tetragonal BaInAlO₄ in I4mm, #107 was studied in HSE06 hybrid DFT, where its volume equals 13.0 Å³ per atom.

Within HSE06+D3(BJ), monoclinic C₈H₁₂ in C2/c, #15 (at 4 GPa) is found to have a volume of 6.6 Å³ per atom. In the lab, C8H12 (C2/c) at ambient pressure shows a volume of 7.89 Å³/atom (133 K, diffraction).